First-principles data

## monoclinic As2Se3 [C2/m, No. 12]
HSE06 results
calculated least direct gap: 1.18 eV
experiment: As2Se3 (phase not stated): smallest direct gap 2.0 eV (single crystal, 300 K, optical absorption)

## triclinic Gd3Y13O23 [P1, No. 1]
HSE06 results
calculated least direct gap: 1.72 eV

## triclinic Lu2B4O9 [P-1, No. 2]
HSE06 results
calculated least direct gap: 7.80 eV

## rhombohedral PbTa4O11 [R32, No. 155]
r²SCANh results
calculated least direct gap: 4.49 eV
calculated band gap with spin-orbit coupling: 4.37 eV
density: 8.90 g/cm³
energy above competing phases: -9 meV/atom
experiment: PbTa4O11 (R3): band gap 3.8 eV (powder)

## monoclinic Ag5BiSeS3 [P2_1, No. 4]
r²SCAN+rVV10 results
calculated least direct gap: 0.96 eV

## rhombohedral TlBiSe2 [R-3m, No. 166]
r²SCAN+rVV10 results
calculated least direct gap: 0.34 eV

## tetragonal CS2 [P4_2/nmc, No. 137]
HSE06 results
calculated least direct gap: 0.98 eV

## C15H7N5Se [P21]
HSE06 results
calculated least direct gap: 1.08 eV

## Mg3TiSe5 [P21/m]
r²SCAN+rVV10 results
calculated least direct gap: 0.38 eV

## orthorhombic Ba2Sb2O7 [Imma, No. 74]
HSE06 results
calculated least direct gap: 3.21 eV
calculated band gap with spin-orbit coupling: 2.86 eV

## monoclinic Li4IrO4 [P2/c, No. 13]
HSE06 results
calculated least direct gap: 1.31 eV

## Zn2Ga2Al2As4SeS [P3m1]
HSE06 results
calculated least direct gap: 1.96 eV
density: 4.51 g/cm³
energy above competing phases: 27 meV/atom

## monoclinic SrInRhO4 [P2_1/m, No. 11]
r2SCAN results
calculated least direct gap: 2.13 eV

## cubic MgVO2 [Fd-3m, No. 227]
r²SCAN+U results
calculated least direct gap: 2.35 eV

## NaScGe2S6 [C2/c]
HSE06 results
calculated least direct gap: 2.56 eV

## orthorhombic NiSbO(PO4) [P2_12_12_1, No. 19]
r²SCAN+U+rVV10 results
calculated least direct gap: 3.23 eV

## B2CO [P-4m2]
HSE06 results
calculated least direct gap: 3.77 eV

## hexagonal CuFeRh2O5 [P-6m2, No. 187]
r²SCANh results
calculated least direct gap: 1.20 eV
density: 6.69 g/cm³

## GaRuO4 [I41md]
r²SCANh results
calculated least direct gap: 1.22 eV
density: 6.36 g/cm³
energy above competing phases: 15 meV/atom

## monoclinic Cu2Cd3O5 [C2/c, No. 15]
r²SCAN+U results
calculated least direct gap: 0.40 eV

## trigonal BiIr2O6 [P-31m, No. 162]
HSE06 results
calculated least direct gap: 0.81 eV

## CaB4O7 [Pmn21]
r²SCAN0 results
calculated least direct gap: 10.21 eV
density: 3.41 g/cm³
energy above competing phases: -5 meV/atom

## monoclinic HfTi2O6 [C2/m, No. 12]
HSE06 results
calculated least direct gap: 4.89 eV

## monoclinic KCaGd2Y3O5Cl6 [Cm, No. 8]
r2SCAN results
calculated least direct gap: 0.81 eV